Computed values

- PbSn (space group R-3m), CuPt-type input structure: WC cell volume per atom 28.4 Å³ per atom
- FeCo2PdNi4 (space group P-4m2): MACE-MPA-0 (machine-learned potential) cell volume per atom 11.7 Å³ per atom
- GaIn5N6 (space group P3m1), uniaxial [0001] strain of +2.4%: DFT-PBEsol cell volume per atom 15.0 Å³ per atom
- LaAlO3 (space group P3m1): MACE-MPA-0 (machine-learned potential) (remark: doubtful: it relaxed to a cell whose proportions differ from the given one's by over 8%) cell volume per atom 13.8 Å³ per atom; vs expt.: LaAlO3 (Pm-3m): volume 11.11 Å³/atom (diffraction)
- ordered PbHf0.5Zr0.5O3 (space group P4/mmm): DFT-PBEsol cell volume per atom 14.1 Å³ per atom
- InSb (space group P4/mmm): RPBE cell volume per atom 28.9 Å³ per atom; vs expt.: InSb (F-43m): volume 33.85 Å³/atom (diffraction)
- Cr4B6O15 (space group P1): PBE+U cell volume per atom 11.2 Å³ per atom
- RhSn (space group P213), uniaxial [110] strain of -1%: DFT (r2SCAN) cell volume per atom 17.1 Å³ per atom; vs expt.: unstrained RhSn (P213): volume 16.90 Å³/atom (diffraction)
- ZrMoCN (space group R3m): LAK cell volume per atom 11.6 Å³ per atom
- MoReTe4 (space group P-6m2), at a pressure of 3 GPa: rVV10 cell volume per atom 25.1 Å³ per atom
- HgSO4 (space group F-43m): PET-MAD-S 1.6+D3(BJ) (machine-learned potential) cell volume per atom 24.6 Å³ per atom; vs expt.: HgSO4 (Pmn21): volume 12.59 Å³/atom (diffraction)
- LaLuO3 (space group P3m1): CHGNet 0.3.0 (machine-learned potential) cell volume per atom 14.7 Å³ per atom
- ordered Al0.75Sc0.25N (space group P-43m): AM05 cell volume per atom 11.4 Å³ per atom
- ScInN2 (space group R-3m), -3.6% biaxial strain in the (0001) plane: DFT (LDA) cell volume per atom 11.1 Å³ per atom
- NaNbO3 (space group R3m): PET-MAD-S 1.6 (machine-learned potential) cell volume per atom 12.4 Å³ per atom; vs expt.: NaNbO3 (Pbcm): volume 11.88 Å³/atom (diffraction)
- TiNbN2 (space group P4/mmm): DFT-PBE cell volume per atom 10.4 Å³ per atom
- CoPb3S4 (space group Cmmm): SevenNet-0 (machine-learned potential) (remark: not the ground state) cell volume per atom 23.5 Å³ per atom
- zinc-blende AlAs (space group F-43m), +1.2% uniaxial strain along [001]: CHGNet 0.3.0 (machine-learned potential) cell volume per atom 23.5 Å³ per atom; vs expt.: unstrained AlAs (F-43m): volume 22.67 Å³/atom (diffraction)
- Mn2Co4SnSb (space group R-3m): DFT (LDA) cell volume per atom 12.5 Å³ per atom
- BiSmCuO4 (space group I4mm): DFT-PBE cell volume per atom 14.0 Å³ per atom
- Hf2S3Se (space group P3m1): PET-OMAD-S+D3(BJ) (machine-learned potential) cell volume per atom 20.8 Å³ per atom
- monoclinic Ga2O3: DFT-PBEsol cell volume per atom 10.6 Å³ per atom; vs expt.: volume 10.44 Å³/atom (273 K, diffraction)
- RuFe (space group Pm-3m): PET-OMat-S (machine-learned potential) cell volume per atom 13.0 Å³ per atom
- Ni2AgSn (space group Fm-3m): RPBE cell volume per atom 15.3 Å³ per atom
- zinc-blende CdSe (space group F-43m): AM05 cell volume per atom 28.6 Å³ per atom; vs expt.: CdSe (P63mc): volume 28.05 Å³/atom (diffraction)
- ordered In0.5Ga0.5As0.5Sb0.5 (space group Pmm2): DFT-PBEsol cell volume per atom 28.4 Å³ per atom
- YAlS3 (space group R-3c): SevenNet-l3i5 (machine-learned potential) cell volume per atom 19.8 Å³ per atom
- CoPtNi4Cu2 (space group P3m1), at a pressure of 7.5 GPa: CHGNet 0.3.0 (machine-learned potential) cell volume per atom 11.5 Å³ per atom
- 2H-NbS2: GFN1-xTB (tight binding) cell volume per atom 16.3 Å³ per atom
- SrCu2Ga (space group R-3m): DFT-PBEsol cell volume per atom 20.3 Å³ per atom; vs expt.: volume 20.96 Å³/atom (diffraction)
- In2GaP3 (space group Cmc21): DFT-PBE cell volume per atom 24.4 Å³ per atom
- Cu2ScAlO4 (space group P-6m2): rigid-ion Morse (force field) cell volume per atom 11.3 Å³ per atom